Calculated properties

We ran GGA-PBEsol on Pb3SnS4 (C2/m) (+0.75% biaxial strain in the (001) plane) and found that its strain energy per atom is 0.892 meV/atom and its mean in-plane stress (negative in compression) is 0.705 GPa.

When Cd₂SnSiBi₄ (I4̄) is calculated with vdW-DF-C09, the N(E) within ~0.2 eV of E_F is 0.084 states/eV per atom.

We ran mBEEF on AgCuIn2 (Amm2) (remark: doubtful: it includes the strain energy of another functional's geometry) and found that its enthalpy of formation is 0.01 eV/atom.

When FeCu5Pt2 (I4/mmm) is calculated with r²SCAN (remark: not the ground state), the magnetic moment per atom is 0.47 Bohr magnetons per atom.

When Ti₂TaNbCu₈ intermetallic (C2/m) is calculated with GGA-PBEsol (remark: doubtful: it relaxed to a cell whose proportions differ from the given one's by over 8%), the polycrystalline longitudinal sound velocity is 5.504 km s⁻¹, the polycrystalline shear wave velocity is 2.952 km s⁻¹ and the Debye temperature from elastic constants is 417.4 K.

We ran r²SCAN on the magnesium gallium tin nitride MgGa₂SnN₄ (Pmm2) and found that its enthalpy of formation is -0.49 eV/atom.

When Y2Ru2Ga (Immm) is calculated with PBEsol+DMFT, the long-time d-shell moment in the paramagnet (maximum over sites) is 0.153 μ_B, the maximum instantaneous local moment of a d shell is 1.497 μ_B and the quasiparticle mass renormalisation is 1.153.

When Ag₂TeI₄ (I4/m) (-1.6% isotropic strain within the (100) plane) is calculated with MACE-MPA-0 (machine-learned potential), the volume per atom is 39.1 Å3/atom.

We ran PET-OMAD-S (machine-learned potential) on half-Heusler TiPdSn (F-43m) (remark: without LO-TO splitting) and found that its highest optical phonon frequency at Γ is 216 1/cm.

We ran r²SCAN on Au₂HgSnSeTe₃ (Cm) and found that its enthalpy of formation is -0.13 eV/atom.

When Cu2SOH2 (Pmn21) is calculated with RPA@r²SCAN (remark: doubtful: it includes the strain energy of another functional's geometry), the enthalpy of formation is -0.39 eV/atom.

When ZrPd₆Pt₂ intermetallic (Immm) is calculated with r²SCAN, the theoretical electronic band gap is 0.00 eV.

When BaSrCa₂Zn₂Te₆ (Amm2) is calculated with MS-PBEl, the volume per atom is 34.1 Å3/atom.

We ran GGA-PBEsol on 4H-ZnS (+0.5% uniaxial deformation along [0001]) and found that its volume per atom is 19.2 Å3/atom. In experiments on unstrained ZnS (4-layer polytype, P63mc), the volume is 19.81 Å³/atom (diffraction).

We ran r²SCAN+rVV10 on the sodium indium selenide NaInSe₂ (P3̄m1) (-1% isotropic strain within the (0001) plane) and found that its strain energy per atom is 1.828 meV/atom and its mean in-plane stress (negative in compression) is -1.253 GPa.

We ran GGA-PBEsol on InGa5ScN7 (R3m) and found that its electron effective mass m* is 0.16 mₑ.